{"formula": "α-quartz SiO2", "experiment": "volume = 12.56 Å³/atom (diffraction)", "xc": "PBEsol", "volume [Å³ per atom]": 12.0}
{"formula": "InAuFeZr", "sg": "P4mm", "xc": "PBEsol", "density of states within about 0.2 eV of the Fermi level [states/eV per atom]": 0.556, "mean Fermi velocity [10⁵ m/s]": 3.598, "spin polarisation near the Fermi level [%]": -8.98, "largest spin moment on one atom [μB]": 1.596}
{"formula": "ordered Hf0.5Zr0.5SiO4", "sg": "Cmm2", "xc": "LDA", "hole mass (harmonic mean over directions) [m_e]": 2.181}
{"formula": "K2ClI", "sg": "R-3m", "xc": "r2SCAN", "calculated band gap [eV]": 4.39}
{"formula": "AgNaS", "sg": "Pnma", "xc": "PBE", "volume [Å³ per atom]": 24.3}
{"formula": "MoVS3Se", "sg": "P3m1", "xc": "LDA", "density of states within about 0.2 eV of the Fermi level [states/eV per atom]": 0.541, "largest spin moment on one atom [μB]": 0.003, "spin polarisation near the Fermi level [%]": -15.95}
{"formula": "SnGeSeTe", "sg": "Pmn21", "case": "-0.75% uniaxial strain along [100]", "xc": "rev-vdW-DF2", "remark": "doubtful: the gap is so narrow that the bands may be inverted", "electron effective mass [electron masses]": 0.23}
{"formula": "BiSbSe3", "sg": "Cc", "case": "-2% equibiaxial strain in (100)", "xc": "WC", "remark": "doubtful: the gap is so narrow that the bands may be crossed or inverted", "calculated smallest direct gap [eV]": 0.542}
{"formula": "ordered SnS1.5Se0.5", "sg": "P3m1", "case": "+0.5% equibiaxial strain in (0001)", "xc": "optB88-vdW", "remark": "doubtful", "hole mass (harmonic mean over directions) [m_e]": 0.812}
{"formula": "PdMoGe", "sg": "P4/nmm", "xc": "PW91", "density of states within about 0.2 eV of the Fermi level [states/eV per atom]": 0.664}
{"formula": "ordered In0.4Ga0.6As", "sg": "Imm2", "xc": "r2SCAN", "longest distance from Ga to its first shell of neighbours [Å]": 2.486}
{"formula": "face-centered cubic Pd", "experiment": "C44 = 70.77 GPa (single crystal, 220 K)", "xc": "r2SCAN", "elastic constant C44 [GPa]": 65.23}
{"formula": "ordered In0.5Ga0.25Al0.25N", "sg": "Cm", "xc": "r2SCAN", "lowest optical phonon at the zone centre (negative if imaginary) [cm⁻¹]": 94.84}
{"formula": "Al2NP", "sg": "R3m", "case": "-1.2% equibiaxial strain in (0001)", "xc": "PET-OMat-S+D3(BJ) (machine-learned potential)", "remark": "without LO-TO splitting", "highest zone-center phonon [cm⁻¹]": 655}
{"formula": "GeSi2O6", "sg": "C2", "case": "uniaxially strained by -2% along [100]", "xc": "rigid-ion Morse (force field)", "volume [Å³ per atom]": 13.6}
{"formula": "AlTaTiC", "sg": "P-3m1", "case": "+3% equibiaxial strain in (0001)", "xc": "PBEsol", "density of states within about 0.2 eV of the Fermi level [states/eV per atom]": 0.313, "energy relative to the unstrained cell [meV/atom]": 27.03, "mean in-plane stress, positive in tension [GPa]": 10.23}